1. BiAmRu2O7 in No. 74: r²SCAN net magnetic moment μ 0.53 μB/atom
2. NpSe2Br2 in No. 12: r2SCAN+rVV10 net magnetic moment μ 0.00 μB/atom
3. CeCuGe in No. 194: r²SCAN net magnetic moment μ 0.34 μB/atom [lab value: saturation moment per atom = 0.4 μB (powder, 4.2 K, magnetization to 35 T extrapolated to zero field)]
4. Tl2Ac2PaS6 in C2/m: r2SCAN+rVV10 net magnetic moment μ 0.09 μB/atom
5. Ba2YPoO6 in No. 148: r²SCAN net magnetic moment μ 0.07 μB/atom
6. Ba8As2P3 in No. 65: r2SCAN+rVV10 net magnetic moment μ 0.07 μB/atom
7. Ba3Fe2RhO9 in No. 164: r2SCAN+U net magnetic moment μ 0.00 μB/atom
8. EuBr3·6H2O in No. 13: r2SCAN+rVV10 net magnetic moment μ 0.27 μB/atom
9. KAg2UCl8 in No. 2: r2SCAN+U net magnetic moment μ 0.08 μB/atom
10. SrCrTi(PO4)3 in R3c: r2SCAN+U net magnetic moment μ 0.00 μB/atom
11. Bi4Ta3O14 in No. 15: r²SCAN net magnetic moment μ 0.05 μB/atom
12. YZn3Mn4O12 in No. 204: r2SCAN+U net magnetic moment μ 0.65 μB/atom